{"compound": "rhombohedral ordered Ge0.3Si0.7", "space_group": "R3m", "system": "under biaxial strain of +0.75% in the (0001) plane", "method": "MACE-MPA-0 (machine-learned potential)", "remark": "without LO-TO splitting", "maximum zone-center phonon frequency (no LO-TO splitting) [cm-1]": 410, "measured": "Ge0.3Si0.7 (alloy, Fd-3m): highest zone-centre phonon = 499 cm⁻¹ (film, Raman)"}
{"compound": "monoclinic TaSn3S5Se3", "space_group": "Pm", "method": "rVV10", "remark": "without LO-TO splitting", "maximum zone-center phonon frequency (no LO-TO splitting) [cm-1]": 342}
{"compound": "triclinic Bi2In2S5O", "space_group": "P1", "system": "under biaxial strain of -2.25% in the (010) plane", "method": "PBEsol", "remark": "without LO-TO splitting", "maximum zone-center phonon frequency (no LO-TO splitting) [cm-1]": 470}
{"compound": "rhombohedral CdZnIn4O8", "space_group": "R3m", "system": "under biaxial strain of -0.8% in the (0001) plane", "method": "r²SCAN", "remark": "without LO-TO splitting", "maximum zone-center phonon frequency (no LO-TO splitting) [cm-1]": 642}
{"compound": "tetragonal Pb4GeS3Se2", "space_group": "I4mm", "system": "at the lattice parameters of Pb4SnS3Se2", "method": "r²SCAN", "remark": "without LO-TO splitting", "maximum zone-center phonon frequency (no LO-TO splitting) [cm-1]": 272}
{"compound": "rhombohedral Ge5S2Se2Te", "space_group": "R3m", "method": "PET-MAD-S 1.6 (machine-learned potential)", "remark": "without LO-TO splitting", "maximum zone-center phonon frequency (no LO-TO splitting) [cm-1]": 271}
{"compound": "tetragonal Co2Ni4AlGe5", "space_group": "I4/mmm", "method": "PET-OMat-S (machine-learned potential)", "remark": "without LO-TO splitting", "maximum zone-center phonon frequency (no LO-TO splitting) [cm-1]": 287}
{"compound": "Zn2GeO4", "space_group": "I-42d", "system": "at 9 GPa", "method": "r²SCAN+D3(BJ)-ATM", "remark": "without LO-TO splitting", "maximum zone-center phonon frequency (no LO-TO splitting) [cm-1]": 802, "measured": "Zn2GeO4 (R-3) at ambient pressure: highest zone-centre phonon = 802 cm⁻¹ (micro-Raman)"}
{"compound": "tetragonal ScMg6Y", "space_group": "P4/mmm", "method": "HSE06", "remark": "without LO-TO splitting", "maximum zone-center phonon frequency (no LO-TO splitting) [cm-1]": 242}
{"compound": "NiInCu2", "space_group": "I-4m2", "system": "on the lattice of NiAgCu2", "method": "MACE-MPA-0 (machine-learned potential)", "remark": "without LO-TO splitting", "maximum zone-center phonon frequency (no LO-TO splitting) [cm-1]": 227}
{"compound": "monoclinic Cu2CdSiS2Te2", "space_group": "C2", "system": "under uniaxial strain of +2% in the [001] direction", "method": "HSE06", "remark": "without LO-TO splitting", "maximum zone-center phonon frequency (no LO-TO splitting) [cm-1]": 482}
{"compound": "cubic ZrTaNb2", "space_group": "Fm-3m", "method": "PET-OMAD-S (machine-learned potential)", "remark": "without LO-TO splitting", "maximum zone-center phonon frequency (no LO-TO splitting) [cm-1]": 184}
{"compound": "TiNiGe", "space_group": "Pnma", "method": "PBEsol", "remark": "without LO-TO splitting", "maximum zone-center phonon frequency (no LO-TO splitting) [cm-1]": 318}
{"compound": "tetragonal MgLaPt", "space_group": "P4/nmm", "method": "MACE-MPA-0 (machine-learned potential)", "remark": "without LO-TO splitting", "maximum zone-center phonon frequency (no LO-TO splitting) [cm-1]": 275}
{"compound": "La2PtAl3", "space_group": "R-3m", "system": "at 2 GPa", "method": "HSE06", "remark": "without LO-TO splitting", "maximum zone-center phonon frequency (no LO-TO splitting) [cm-1]": 318}
{"compound": "monoclinic MgTiO3", "space_group": "C2/m", "method": "PBEsol", "remark": "without LO-TO splitting", "maximum zone-center phonon frequency (no LO-TO splitting) [cm-1]": 838, "measured": "MgTiO3 (R-3): highest zone-centre phonon = 714 cm⁻¹ (powder, 293 K, Raman spectroscopy)"}
{"compound": "orthorhombic Cu2In4SbPSe4", "space_group": "C222", "method": "PET-OMat-S (machine-learned potential)", "remark": "without LO-TO splitting", "maximum zone-center phonon frequency (no LO-TO splitting) [cm-1]": 293}
{"compound": "SrNi2Al9", "space_group": "P6/mmm", "method": "PBEsol", "remark": "without LO-TO splitting", "maximum zone-center phonon frequency (no LO-TO splitting) [cm-1]": 458}
{"compound": "Ga4BSb5", "space_group": "I-4m2", "method": "r²SCAN", "remark": "without LO-TO splitting", "maximum zone-center phonon frequency (no LO-TO splitting) [cm-1]": 495}
{"compound": "Sr2PtH4", "space_group": "I4/mmm", "method": "r²SCAN", "remark": "without LO-TO splitting", "maximum zone-center phonon frequency (no LO-TO splitting) [cm-1]": 2063}
{"compound": "Co2AlSi", "space_group": "Fm-3m", "method": "HSE06", "remark": "without LO-TO splitting", "maximum zone-center phonon frequency (no LO-TO splitting) [cm-1]": 373}
{"compound": "orthorhombic K3HF2", "space_group": "Immm", "method": "PBEsol", "remark": "without LO-TO splitting", "maximum zone-center phonon frequency (no LO-TO splitting) [cm-1]": 666}
{"compound": "rhombohedral Ca4P2ClI", "space_group": "R-3m", "method": "r²SCAN", "remark": "without LO-TO splitting", "maximum zone-center phonon frequency (no LO-TO splitting) [cm-1]": 318}
{"compound": "trigonal Co2In3", "space_group": "P-3m1", "method": "r²SCAN", "remark": "without LO-TO splitting", "maximum zone-center phonon frequency (no LO-TO splitting) [cm-1]": 218}
{"compound": "rhombohedral ZnSiAs2", "space_group": "R3m", "system": "under an applied pressure of 3 GPa", "method": "PBEsol", "remark": "without LO-TO splitting", "maximum zone-center phonon frequency (no LO-TO splitting) [cm-1]": 442}
{"compound": "orthorhombic GaTaO4", "space_group": "Cmmm", "method": "PBEsol", "remark": "without LO-TO splitting", "maximum zone-center phonon frequency (no LO-TO splitting) [cm-1]": 817}
{"compound": "B5N3PAs", "space_group": "Imm2", "system": "+1.5% shear strain between [001] and [100]", "method": "PET-OMAD-S (machine-learned potential)", "remark": "without LO-TO splitting", "maximum zone-center phonon frequency (no LO-TO splitting) [cm-1]": 1008}
{"compound": "hexagonal Zr2Zn", "space_group": "P63/mmc", "method": "MACE-MPA-0 (machine-learned potential)", "remark": "without LO-TO splitting", "maximum zone-center phonon frequency (no LO-TO splitting) [cm-1]": 162}
{"compound": "tetragonal In2GaAl2P5", "space_group": "I-4m2", "method": "r²SCAN", "remark": "without LO-TO splitting", "maximum zone-center phonon frequency (no LO-TO splitting) [cm-1]": 443}
{"compound": "trigonal Lu2ZrN3", "space_group": "P-3m1", "method": "HSE06", "remark": "without LO-TO splitting", "maximum zone-center phonon frequency (no LO-TO splitting) [cm-1]": 553}
{"compound": "MoSi2-type Au2Al", "system": "+3% biaxial (110) strain at constant perpendicular cell length", "method": "PBEsol", "remark": "without LO-TO splitting", "maximum zone-center phonon frequency (no LO-TO splitting) [cm-1]": 191}
{"compound": "monoclinic In2BBi3", "space_group": "Cm", "method": "PET-OMAD-S (machine-learned potential)", "remark": "without LO-TO splitting", "maximum zone-center phonon frequency (no LO-TO splitting) [cm-1]": 490}